{"compound": "Li6AsSb", "space_group": "P-6m2", "method": "SevenNet-0 (machine-learned potential)", "volume per atom [Å^3/atom]": 18.2}
{"compound": "SnPtO4", "space_group": "Cmmm", "method": "WC", "volume per atom [Å^3/atom]": 11.5}
{"compound": "Mg3Hf2ZrNi3", "space_group": "Amm2", "method": "r²SCAN+rVV10", "volume per atom [Å^3/atom]": 16.8}
{"compound": "LaBiO3", "space_group": "P21/c", "method": "r2SCAN", "volume per atom [Å^3/atom]": 17.1}
{"compound": "tetragonal Y3ScAg2", "space_group": "No. 123", "method": "PET-MAD-S 1.6 (machine-learned potential)", "volume per atom [Å^3/atom]": 25.7}
{"compound": "triclinic Cd4MgZnS6", "space_group": "No. 1", "method": "PBEsol", "volume per atom [Å^3/atom]": 23.4}
{"compound": "cubic Ta3Al2C", "space_group": "No. 213", "method": "PBEsol", "volume per atom [Å^3/atom]": 14.5}
{"compound": "monoclinic Ti2Se", "space_group": "No. 12", "method": "PBEsol", "volume per atom [Å^3/atom]": 17.5, "measured": "Ti2Se (Pnnm): volume = 16.46 Å³/atom (diffraction)"}
{"compound": "tetragonal W2Cr", "space_group": "No. 139", "method": "r2SCAN", "volume per atom [Å^3/atom]": 14.5}
{"compound": "SnSbO2Cl", "space_group": "Cmcm", "method": "PBEsol", "volume per atom [Å^3/atom]": 17.5}
{"compound": "Ni3Sn-type UPt3", "method": "PBEsol", "volume per atom [Å^3/atom]": 17.3, "measured": "volume = 17.62 Å³/atom (diffraction)"}
{"compound": "tetragonal Sr2Cu2OSeF2", "space_group": "No. 99", "method": "HSE06", "volume per atom [Å^3/atom]": 16.2}
{"compound": "trigonal Ti12Al6CN5", "space_group": "No. 162", "method": "PET-OMat-S (machine-learned potential)", "volume per atom [Å^3/atom]": 13.4}
{"compound": "orthorhombic MgO3", "space_group": "No. 41", "method": "r2SCAN", "volume per atom [Å^3/atom]": 9.3}
{"compound": "monoclinic diarsenic triselenide", "space_group": "No. 12", "method": "PET-OMat-S+D3(BJ) (machine-learned potential)", "volume per atom [Å^3/atom]": 23.2, "measured": "volume = 23.13 Å³/atom (diffraction)"}
{"compound": "La3Pt4Ga4", "space_group": "Immm", "method": "HSE06", "volume per atom [Å^3/atom]": 21.2}